First-principles data

monoclinic CsLaO₁₂P₄ (No. 4) by MS2 => volume 16.4 Å^3/atom; vs observed: volume 16.23 Å³/atom (293 K, diffraction)
monoclinic CdNa₂S₄Sn (No. 5) by AM05 => volume 27.0 Å^3/atom
O3-LiO₂V by HSEsol => volume 8.7 Å^3/atom
hexagonal BaO₁₁V₆ (No. 194) by r2SCAN meta-GGA => volume 10.7 Å^3/atom
orthorhombic barium zinc oxysulfide (No. 63) by RPBE => volume 20.8 Å^3/atom; vs observed: volume 19.47 Å³/atom (240 K, diffraction)
rock-salt EuS (Fm-3m) by AM05 => volume 23.6 Å^3/atom; vs observed: volume 26.58 Å³/atom (diffraction)
half-Heusler MnPtSn (No. 216) by r2SCAN meta-GGA => volume 19.9 Å^3/atom; vs observed: volume 20.47 Å³/atom (diffraction)
hexagonal InGaO3 (P63/mmc) by DFT-LDA => volume 11.2 Å^3/atom; vs observed: volume 11.42 Å³/atom (diffraction)
KH (Fm-3m) by r2SCAN0 => volume 22.5 Å^3/atom; vs observed: volume 23.15 Å³/atom (diffraction)
B2 ScAl (Pm-3m) by BEEF-vdW => volume 19.1 Å^3/atom
cubic GdPd₃ (No. 221) by DFT (PBE) => volume 17.9 Å^3/atom; vs observed: volume 16.98 Å³/atom (diffraction)
sigma-AlTa₂ by HSEsol => volume 16.7 Å^3/atom
orthorhombic strontium gallium sulfide (No. 70) by revPBE+D3 => volume 22.8 Å^3/atom
ErAu2 (I4/mmm) by BEEF-vdW => volume 21.2 Å^3/atom; vs observed: volume 19.94 Å³/atom (diffraction)
CsCdAuS2 (Cmme) by HSE06+D3 => volume 26.8 Å^3/atom; vs observed: volume 27.93 Å³/atom (diffraction)
cubic perovskite barium metatitanate by optB86b-vdW => volume 12.7 Å^3/atom; vs observed: volume 13.61 Å³/atom (diffraction)
orthorhombic calcium magnesium silicide (No. 62) by RPBE => volume 23.7 Å^3/atom; vs observed: volume 22.68 Å³/atom (100 K, diffraction)
rhombohedral AgBiP₂Se₆ (No. 148) by PBE0 => volume 29.1 Å^3/atom; vs observed: volume 25.30 Å³/atom (293 K, diffraction)
orthorhombic LuPrSe₃ (No. 63) by r2SCAN0 => volume 26.3 Å^3/atom; vs observed: volume 25.67 Å³/atom (193 K, diffraction)
hexagonal Mn₂Ta (No. 194) by PET-OMATPES (a learned potential that was trained on r2SCAN), at its own relaxed structure and not DFT's => volume 13.5 Å^3/atom; vs observed: volume 13.26 Å³/atom (diffraction)
orthorhombic BaCoF₄ (No. 36) by r2SCAN+U => volume 14.9 Å^3/atom; vs observed: volume 15.02 Å³/atom (diffraction)
orthorhombic Ag₂GeS₃ (No. 36) by DFT (PBEsol) => volume 21.6 Å^3/atom; vs observed: volume 22.06 Å³/atom (diffraction)
chalcopyrite zinc silicon diphosphide by PBE+D3 => volume 18.6 Å^3/atom
orthorhombic CsTe₃TmZn (No. 63) by DFT (PBEsol) => volume 34.4 Å^3/atom; vs observed: volume 34.86 Å³/atom (153 K, diffraction)
chalcopyrite AgInS2 (I-42d) by revTPSS => volume 24.7 Å^3/atom; vs observed: volume 24.16 Å³/atom (diffraction)
triclinic BaI₄O₁₂Pd (No. 1) by revPBE (remark: it relaxed far from the starting structure) => volume 20.2 Å^3/atom; vs observed: volume 16.60 Å³/atom (293 K, diffraction)
cubic neodymium(III) nitride (No. 225) by revPBE+D3 => volume 16.8 Å^3/atom; vs observed: volume 16.58 Å³/atom (diffraction)
NaO₆Si₂V pyroxene by DFT (PBE) => volume 11.0 Å^3/atom; vs observed: volume 10.67 Å³/atom (diffraction)
beta-palladium monohydride by r2SCAN meta-GGA => volume 8.6 Å^3/atom; vs observed: volume 8.52 Å³/atom (diffraction)
K2AgIn3Se6 (C2/c) by BEEF-vdW => volume 32.5 Å^3/atom; vs observed: volume 29.69 Å³/atom (293 K, diffraction)
orthorhombic CuRbSe₃Zr (No. 63) by PBE+D3 => volume 24.5 Å^3/atom
face-centered cubic gold by revTPSS => volume 17.0 Å^3/atom; vs observed: volume 16.96 Å³/atom (diffraction)